Calculated properties

Formula & Space group & Case & Functional & Remark & Result & observed \\
\hline
Ge$_{2}$Sb$_{2}$Se$_{5}$ & Cm, No. 8 & - & r2SCAN meta-GGA & - & average volume per atom 27.0 Å³ per atom & - \\
galena (PbS) & Fm-3m, No. 225 & - & WC & - & average volume per atom 25.7 Å³ per atom & volume 26.15 Å³/atom (diffraction) \\
FeB & Pnma & - & DFT (PBEsol) & - & lattice parameter along the a axis 5.315 Å; b 2.941 Å; lattice parameter c 3.958 Å; theoretical density 7.157 g cm⁻³; average nearest-neighbor distance ⟨d$_{NN}$⟩ 1.955 Å; shortest Fe–X distance (X in the first shell) 2.117 Å & a = 5.51, b = 2.95, c = 4.06 Å (powder, room-temperature XRD, on the paper's own axes), density 6.75 g/cm³ \\
PbCuO$_{2}$ (lead copper oxide) & P4/nmm, No. 129 & - & rev-vdW-DF2 & - & enthalpy of formation -0.87 eV/atom & - \\
α-MnSO$_{4}$ & - & spin-polarized, FM & WC & - & maximum site-projected spin moment 4.428 μB & MnSO4 (Cmcm): ordered moment 4.8 μB (for Mn, 4.2 K, neutron powder diffraction) \\
Ga & Cmce & +0.5% biaxial strain in the (100) plane & SevenNet-0 (machine-learned potential) & doubtful: it relaxed to a cell whose proportions differ from the given one's by over 8% & lowest zone-center optical phonon frequency (negative if imaginary) 59.84 cm⁻¹ & - \\
ScSb (scandium antimonide) & Fm-3m, No. 225 & fixed ScAs cell & DFT-LDA & - & calculated bandgap 0.00 eV & - \\
Pd5Al3 & Pbam & -3% biaxial strain in the (010) plane & DFT (PBEsol) & - & lattice parameter along the a axis 5.197 Å; b 10.82 Å; lattice parameter c 3.895 Å; theoretical density 9.298 g cm⁻³; average nearest-neighbor distance ⟨d$_{NN}$⟩ 2.525 Å; shortest Pd–X distance (X in the first shell) 2.477 Å & Pd5Al3 (Pbam): a = 5.35, b = 10.41, c = 4.03 Å (diffraction, on the paper's own axes); unstrained Pd5Al3 (Pbam): density 9.073 g/cm³ (X-ray) \\